Computed values

With GGA-PBEsol, we obtain for PbFCl-type SrFI a calculated density of 4.946 g/cm3, an average nearest-neighbour interatomic distance of 2.790 Å, a lattice constant a of 4.211 Å, a lattice parameter c of 8.842 Å and a mean distance between the iodine site and the 13 closest atoms of 3.770 Å. When it is measured, a = 4.253, c = 8.833 Å (PbFCl type).
Calculations on tetragonal YIn4N5 (#87) with PET-OMAD-S (machine-learned potential) yield a volume of 12.9 Å³/atom.
Calculations on hexagonal Sr3B2Cr3O12 (#189) with r²SCAN yield a net magnetic moment μ of 0.30 μB per atom.
With GGA-PBE, we obtain for monoclinic SnGe3 (#12) a heat of formation of 0.06 eV per atom.
Calculations on rock-salt HfC (Fm-3m) (-2% uniaxial strain along [001]) with GGA-PBE yield a N(E) within ~0.2 eV of EF of 0.140 states/eV per atom, a total energy per atom referenced to zero strain of 8.000 meV atom⁻¹ and a stress along the uniaxial loading direction (positive for tension) of -10.54 GPa.
Calculations on cubic B4N3P (#215) with PET-OMAD-S (machine-learned potential) yield a volume of 7.3 Å³/atom.
Calculations on monoclinic Ge3Si5 (#8) (-1.5% uniaxial deformation along [100]) with GGA-PBEsol yield a lowest Γ-point phonon frequency excluding acoustic modes (imaginary reported as negative) of 73.77 cm⁻¹.
With GGA-PBE, we obtain for tetragonal La2CdTe4 (#122) a calculated density of 6.556 g/cm3, an average nearest-neighbour interatomic distance of 3.061 Å, a lattice constant a of 9.486 Å, a lattice parameter c of 10.14 Å and a mean distance between the tellurium site and the 4 closest atoms of 3.232 Å.
Calculations on zinc-blende aluminum monophosphide (+1.6% uniaxial deformation along [110]) with r²SCAN yield a static relative permittivity of 9.5. In experiments on unstrained AlP (zincblende, F-43m), the static permittivity is 9.8 (298 K).
Calculations on tetragonal Ti2CoCu (#123) (-1% uniaxial deformation along [100]) with EAM (force field) yield a total energy per atom referenced to zero strain of 0.177 meV atom⁻¹ and a stress along the uniaxial loading direction (positive for tension) of -0.367 GPa.
With PET-OMAD-S (machine-learned potential), we obtain for Cd6PAs3 (R-3m) a G_Hill of 16.08 GPa, a modulus of elasticity (Hill average) of 44.24 GPa, an elastic constant C11 of 79.65 GPa, an elastic constant C12 of 49.53 GPa, an elastic constant C13 of 45.61 GPa and an elastic constant C33 of 92.11 GPa.
With EAM (force field), we obtain for rhombohedral Ag2Cu2Al (#160) (+2.4% uniaxial deformation along [0001]) a volume of 15.3 Å³/atom.
Calculations on monoclinic ZrO2 (P21/c) with GGA-PBEsol yield a computed lowest direct band-gap energy E_dir of 3.628 eV. As measured, ZrO2 (P21/c) has a smallest direct gap of 5.3 eV (monoclinic, electron energy loss spectroscopy).
With WC, we obtain for orthorhombic CsHgSbSe3 (#36) a computed band gap Eg of 0.92 eV. When CsHgSbSe3 (orthorhombic) is measured, the band gap is 1.65 eV.
Calculations on a sheet of Pd5AlI2 with MACE-MPA-0 (machine-learned potential) yield a lowest Γ-point phonon frequency excluding acoustic modes (imaginary reported as negative) of 56.34 cm⁻¹.
With GGA-PBEsol, we obtain for CeAgCuGe2 (I-4m2) (+1% biaxial strain in the (001) plane, other dimensions held) a computed band gap Eg of 0.00 eV.